Simulation summary

compound	space group	case	functional	remark	result	expt.
ZnNi2O4	Fd-3m	spins alternating (001) planes	GGA-PBE	-	crystallographic density Dx 5.771 g/cc; mean NN distance 1.940 Å	-
HfW2N3	P-3m1	-	r²SCAN	-	crystallographic density Dx 15.29 g/cc; mean NN distance 2.192 Å; lattice parameter a 3.225 Å; c lattice constant 14.18 Å; avg. NN distance at the W site (6 neighbors) 2.195 Å	-
Pb₃Ga₈	Immm, #71	-	r²SCAN	-	crystallographic density Dx 7.927 g/cc; mean NN distance 2.720 Å; lattice parameter a 4.286 Å; unit-cell edge length b 4.387 Å; c lattice constant 26.28 Å; average distance from the Pb site to the atoms in its nearest-neighbour shell 3.385 Å	-
Ir2Ni6TaSi3	Pm	-	r²SCAN	-	crystallographic density Dx 11.52 g/cc; mean NN distance 2.349 Å; lattice parameter a 5.203 Å; unit-cell edge length b 3.746 Å; c lattice constant 7.417 Å; β angle of the conventional unit cell 92.31 deg	-
ZrSi₃O₈	P3m1, #156	-	GGA-PBEsol	-	crystallographic density Dx 2.110 g/cc; mean NN distance 1.640 Å; lattice parameter a 5.440 Å; c lattice constant 9.316 Å; avg. NN distance at the Zr site (4 neighbors) 1.917 Å	-
Nb₃CP₂	P3̄m1, #164	-	GGA-PBEsol	-	crystallographic density Dx 6.875 g/cc; mean NN distance 2.376 Å; lattice parameter a 3.320 Å; c lattice constant 17.85 Å; avg. NN distance at the P site (6 neighbors) 2.533 Å	-
hcp Ni	P63/mmc	spins alternating (0001) planes	GGA-PBE	-	crystallographic density Dx 8.966 g/cc; mean NN distance 2.476 Å	Ni (α): density 8.9 g/cm³ (293 K)
sodium cobalt oxide (NaCoO₂)	P3̄m1, #164	-	GGA-PBE	-	crystallographic density Dx 4.797 g/cc; mean NN distance 2.062 Å; lattice parameter a 2.905 Å; c lattice constant 5.396 Å; shortest interatomic distance involving Co 1.955 Å	-
B₂AlN₃	I4̄m2, #119	-	GGA-PBE	-	crystallographic density Dx 3.393 g/cc; mean NN distance 1.655 Å; lattice parameter a 2.722 Å; c lattice constant 11.97 Å; avg. NN distance at the B site (4 neighbors) 1.621 Å	-
ordered PbS₀.₃₇₅Se₀.₆₂₅	P2/m, #10	-	r²SCAN	-	crystallographic density Dx 7.845 g/cc; mean NN distance 3.028 Å; lattice parameter a 8.623 Å; unit-cell edge length b 4.312 Å; c lattice constant 12.23 Å; β angle of the conventional unit cell 90.01 deg	-
ordered CdSe₀.₅Te₀.₅	P6̄m2, #187	-	GGA-PBE	-	crystallographic density Dx 6.730 g/cc; mean NN distance 2.959 Å; lattice parameter a 4.202 Å; c lattice constant 6.960 Å; avg. NN distance at the Cd site (7 neighbors) 3.030 Å	-
MoReS₄	P6̄m2, #187	-	rev-vdW-DF2	-	crystallographic density Dx 6.433 g/cc; mean NN distance 2.409 Å; lattice parameter a 3.176 Å; c lattice constant 12.13 Å; avg. NN distance at the S site (3 neighbors) 2.409 Å	-
cubic SrHfO3	Pm-3m	-1.6% uniaxial strain along [110]	GGA-PBE	-	crystallographic density Dx 7.413 g/cc; mean NN distance 2.226 Å; shortest O–neighbor distance in the first coordination shell 2.060 Å; longest O bond length in the first coordination shell 2.074 Å; average strain perpendicular to the loading direction 0.436 %	unstrained SrHfO3 (orthorhombic perovskite, Pnma): density 7.6 g/cm³
ZnTaSbO₆	F4̄3m, #216	-	GGA-PBEsol	-	crystallographic density Dx 6.514 g/cc; mean NN distance 2.037 Å; lattice parameter a 7.793 Å; avg. NN distance at the Zn site (12 neighbors) 2.755 Å	-
full-Heusler Co₂ZrGa	Fm3̄m, #225	-	GGA-PBEsol	doubtful	crystallographic density Dx 8.668 g/cc	-
La₂ScAlO₆	Pm, #6	-	GGA-PBEsol	-	crystallographic density Dx 4.983 g/cc; mean NN distance 1.993 Å; lattice parameter a 5.867 Å; unit-cell edge length b 3.939 Å; c lattice constant 6.778 Å; β angle of the conventional unit cell 108.5 deg	-
Ge3N4	I-43d	-	GGA-PBE	-	crystallographic density Dx 5.602 g/cc; mean NN distance 1.864 Å; lattice parameter a 6.874 Å; shortest interatomic distance involving Ge 1.864 Å	Ge3N4 (hexagonal): density 5.25 g/cm³ (powder, 298 K)
ZrMoSi	P6̄2m, #189	-	r²SCAN	-	crystallographic density Dx 7.085 g/cc; mean NN distance 2.640 Å; lattice parameter a 7.057 Å; c lattice constant 3.509 Å; avg. NN distance at the Mo site (12 neighbors) 2.897 Å	-
WMo₂Se₆	P3m1, #156	-	rev-vdW-DF2	-	crystallographic density Dx 7.622 g/cc; mean NN distance 2.542 Å; lattice parameter a 3.307 Å; c lattice constant 19.54 Å; avg. NN distance at the Se site (3 neighbors) 2.542 Å	-
Y₂AsPS₈	I4̄m2, #119	-	GGA-PBEsol	-	crystallographic density Dx 3.179 g/cc; mean NN distance 2.225 Å; lattice parameter a 8.831 Å; c lattice constant 7.237 Å; average distance from the S site to the atoms in its nearest-neighbour shell 2.125 Å	-
InAlPBi	R3m, #160	-	GGA-PBEsol	-	crystallographic density Dx 5.641 g/cc; mean NN distance 2.580 Å; lattice parameter a 4.231 Å; c lattice constant 21.74 Å; avg. NN distance at the Bi site (4 neighbors) 2.788 Å	-
wurtzite gallium phosphide	P6₃mc, #186	-	LDA	-	crystallographic density Dx 4.258 g/cc; mean NN distance 2.334 Å; lattice parameter a 3.803 Å; c lattice constant 6.271 Å; avg. NN distance at the Ga site (4 neighbors) 2.336 Å	GaP (P63mc): a = 3.839, c = 6.34 Å (nanostructure, powder X-ray diffraction); GaP (cubic, F-43m): density 4.138 g/cm³ (300 K)
Ba2ZrTiO6	P4mm	-	GGA-PBE	-	crystallographic density Dx 5.957 g/cc; mean NN distance 2.197 Å; lattice parameter a 4.152 Å; avg. NN distance at the Ba site (4 neighbors) 2.864 Å	-
B1 scandium nitride	-	under uniaxial strain of -1.6% in the [110] direction	GGA-PBEsol	-	crystallographic density Dx 4.446 g/cc; mean NN distance 2.218 Å; shortest N–neighbor distance in the first coordination shell 2.218 Å; longest N bond length in the first coordination shell 2.239 Å; average strain perpendicular to the loading direction 0.306 %	unstrained ScN (Fm-3m): density 4.2 g/cm³